First-principles data

r²SCAN run on HfV₃O₈ (space group #47) finished: density of states within about 0.4 eV of the Fermi level = 0.440 states/eV per atom, spin polarisation near the Fermi level = 99.92 %, largest spin moment on one atom = 1.147 μB
GGA-PBEsol run on SnSiGe2 (space group R3m), (11-20) surface, 4.1 Å film, hydrogen-capped finished: electron affinity = 3.12 eV
r²SCAN run on InGa2As2Sb (space group Cm), neutral Ga-on-In antisite, under -1% of biaxial strain in the (001) plane (on the ordered crystal's own axes), 30-atom cell finished: computed gap between filled and empty levels = 0.032 eV
r²SCAN run on (101̄0) CrF₃ surface (space group #167), 4.3 Å slab finished: ionization energy = 8.06 eV
DFT-LDA run on Bi2O2Se (space group I4/mmm), (101) surface, 11.1 Å film finished: electron affinity = 3.57 eV
r²SCAN run on In₄GaAs₂Bi₃ (space group #119) (remark: doubtful) finished: density of states within about 0.2 eV of the Fermi level = 0.064 states/eV per atom
vdW-DF-C09 run on GaAl5PSb5 (space group Pm) (remark: doubtful: it includes the strain energy of another functional's geometry) finished: energy of formation = -0.17 eV/atom
SevenNet-0 (machine-learned potential) run on (111) L12 LaPd₃ surface, 7.3 Å slab finished: surface energy = 0.94 J/m2
PET-MAD-S 1.6 (machine-learned potential) run on AlB2-type MgB₂ (space group #191) finished: energy of formation = -0.20 eV/atom; vs observed: formation enthalpy = -55.66 kJ/mol (calorimetry)
DFT-LDA run on delta-TiH2 (space group Fm-3m) (remark: doubtful: it includes the strain energy of another functional's geometry) finished: energy of formation = -0.71 eV/atom; vs observed: formation enthalpy = -144 kJ/mol (cubic, 298 K)
GGA-PBE run on In₂AlP₂As (space group #156) finished: volume = 25.3 Å³/atom
r²SCAN run on TiV₂WO₁₀ (space group #31) (remark: doubtful) finished: hole mass (harmonic mean over directions) = 2.194 m_e
optB88-vdW run on SnGeTe2 (space group Cm) (remark: doubtful: the cells may differ in a second way, such as a distortion that only some of them made, so their differences needn't come from the stated change) finished: computed widest gap near the Fermi level = 0.305 eV
r²SCAN run on geikielite (MgTiO₃) (space group #148), (0001) slab, 4.6 Å slab finished: electron affinity = 1.25 eV
r²SCAN run on (110) bcc Mo surface, 8.9 Å slab finished: density of states within about 0.2 eV of the Fermi level = 0.865 states/eV per atom
optB86b-vdW run on SrPd2As2 (space group P4/nmm), (100) surface, 9.0 Å film finished: density of states within about 0.2 eV of the Fermi level = 0.550 states/eV per atom
revPBE run on (100) WMo surface (space group #65), 9.4 Å slab (remark: doubtful: it includes the strain energy of another functional's geometry) finished: surface energy = 3.54 J/m2
DFT-LDA run on Y4Ge3 (space group I-43d), As substituting for Ge, 16.7% As finished: density of states within about 0.4 eV of the Fermi level = 0.574 states/eV per atom
EAM (force field) run on FeNi2 (space group P2/m) finished: volume = 10.4 Å³/atom
revPBE run on (101̄0) Mg₅In surface (space group #189), 4.8 Å slab finished: work function = 2.96 eV
GGA-PBEsol run on InGa2N3 (space group P63mc), C substituting for N (next to 4 Ga), 5.56% C (remark: doubtful) finished: net spin moment of the cell = 0.005 μB, largest spin moment on one atom = 0.013 μB
r²SCAN run on (101̄0) wurtzite MgS surface (space group #186), 7.0 Å slab finished: mean distance to the nearest neighbour = 2.360 Å, distance between the film's outermost nuclei = 4.943 Å, shortest distance between two atoms = 2.326 Å
MACE-MPA-0 (machine-learned potential) run on NiFe (space group #65), chromium at the iron position (site 1 of 2), substitution level 1/18 finished: substitution energy = 0.26 eV
DFT-LDA run on (112̄0) GaAlNP surface (space group #160), 10.3 Å slab finished: electron affinity = 4.43 eV
GGA-PBE run on W (space group #229), substitutional chromium dopant, substitution level 1/32 finished: substitution energy = 0.35 eV
GGA-PBEsol run on CaSi, (100) film, about 11 Å thick finished: computed band gap = 0.00 eV
GGA-PBE run on Sc2GaAl3N6 (space group C2/m), (100) surface, 4.5 Å film finished: work function = 3.42 eV
RPBE run on RuIr₃O₈ (space group #65), neutral oxygen vacancy (site 2 of 3), supercell size: 24 atoms finished: density of states within about 0.4 eV of the Fermi level = 0.491 states/eV per atom
PET-OMat-S (machine-learned potential) run on ZnSiN₂ (space group #156), neutral nitrogen-on-silicon antisite, 36-atom host supercell, chemical potentials taken from the elemental phases finished: defect formation energy = 3.23 eV
DFT-LDA run on NbMo₂ (space group #164), tantalum at the niobium position, x_Ta = 25% finished: density of states within about 0.4 eV of the Fermi level = 0.582 states/eV per atom
vdW-DF run on KRbNO₈Br (space group #22) finished: volume = 16.8 Å³/atom
rev-vdW-DF2 run on WC-type MoN (space group #187) finished: volume = 10.2 Å³/atom; vs observed: MoN (P63mc): volume = 10.01 Å³/atom (diffraction)